Computed values

| crystal | space group | system | theory | result | experiment |
|---|---|---|---|---|---|
| LaPS₄ | Pnnm | - | r²SCAN+rVV10 | volumetric mass density 3.39 g/cc; E_coh 4.65 eV/atom | - |
| TaHS | P-3m1 | - | r²SCAN | enthalpy of formation -0.66 eV/atom | - |
| Zn₃Be₂Te₅ | C2 | - | HSE | calculated Eg (direct) 3.02 eV; volumetric mass density 5.42 g/cc; E_compound − E_competing phases 12 meV per atom | Zn3Be2Te5 (alloy, F-43m): smallest direct gap 2.97 eV (film, doped, 295 K, optical absorption edge) |
| Ho2MgSi2 | P4/mbm | - | r²SCAN | volume 21.2 Å³ per atom | - |
| YSb₂Te | P4/nmm | - | r²SCAN+rVV10 | net spin moment 0.00 μ_B/atom | - |
| MoFe₂B₂ | Pmc2₁ | - | a learned potential, quasi-harmonic to first order, on a structure that the potential relaxed and DFT didn't | axial thermal expansivity (1/c)(dc/dT) at 300 K from an ML potential 5.9 ppm/K | - |
| ScCuBe₄ | Cmmm | - | r²SCAN | enthalpy of formation -0.22 eV/atom | - |
| GeS₂ (germanium disulphide) | Cmc2₁ | gap: HSE06, wavelength: 589, thickness: 500 | an independent-particle absorption spectrum (r²SCAN, shifted to HSE06's gap) | calculated absorption onset offset E_onset − Eg 0.41 eV; 589 nm refractive index 2.42; 589 nm birefringence 0.046 | GeS2 (amorphous): refractive index 2.2 (at 589 nm) |
| alpha-titanium nitride bromide | Pmmn | - | r²SCAN | electron effective mass 0.41 m_0 | - |
| NaLuHg₂O₄ | P2/c | - | r²SCAN | volumetric mass density 8.48 g/cc; E_compound − E_competing phases 9 meV per atom; E_coh 3.97 eV/atom | - |
| Cu₄HfTe₄ | P4̄3m | - | r²SCAN+rVV10 | net spin moment 0.00 μ_B/atom | - |
| Ac₂GeF₂ | P3̄m1 | - | DD-r²SCANH with spin-orbit coupling | calculated energy band gap 1.01 eV | - |
| CuI (cuprous iodide) | C2/m | - | HSE06+D3 | calculated energy band gap 2.79 eV | CuI (sphalerite, F-43m): band gap 2.95 eV (298 K, direct) |
| LaAl2Ge2 | P-3m1 | - | r²SCAN+rVV10 | net spin moment 0.00 μ_B/atom | - |
| K₂Si₄O₉ (potassium tetrasilicate) | P3̄ | - | r²SCAN | volumetric mass density 2.30 g/cc; E_coh 5.90 eV/atom | K2Si4O9 (phase not stated): density 2.335 g/cm³ |
| Ca₄GeS₅ | Imm2 | - | HSE | calculated Eg (direct) 1.67 eV; volumetric mass density 2.87 g/cc | - |
| BiBO₃ (bismuth orthoborate) | R3̄c | - | HSE | ε_inf 4.32; lowest optical phonon frequency at Γ -120 cm^-1; wavenumber of the highest vibrational mode at the Brillouin zone center with TO–LO splitting 1336 cm^-1 | - |
| Li2MnO3 | Immm | - | r²SCAN+U | maximum local moment m_max 2.61 μB; magnetisation μ0M 0.00 T; energy by which FM order is favored over the best competing order -38.7 meV per magnetic atom | Li2MnO3 (C2/m): ordered moment 2.296 μB (single crystal, for Mn, 10 K, single-crystal neutron diffraction) |
| LaInSb₂ | Cmcm | - | GGA-PBEsol | electrical resistivity of a square nanowire 8 nm wide at 300 K 28.8 uOhm cm | - |
| Li3MoF6 | P-3c1 | - | derived from harmonic phonons (r²SCAN+U, with PBEsol+U's Born charges) | r2SCAN+U lattice heat capacity per unit volume at 298 K in the harmonic approximation 3.21 MJ/(m³·K) | - |
| TlBO₂ (thallium(I) metaborate) | P2₁ | - | r²SCAN, of the electrons alone, at long wavelengths | Δn 0.123; refr. index 1.950 | - |
| Cs₃CuPdS₄ | Cmc2₁ | - | r²SCAN | enthalpy of formation -0.92 eV/atom | - |
| La₃Ge₆N₁₁ | P4bm | - | r²SCAN | net spin moment 0.00 μ_B/atom | - |
| ScZr₂S₄ | P4/mmm | - | r²SCAN | net spin moment 0.00 μ_B/atom | - |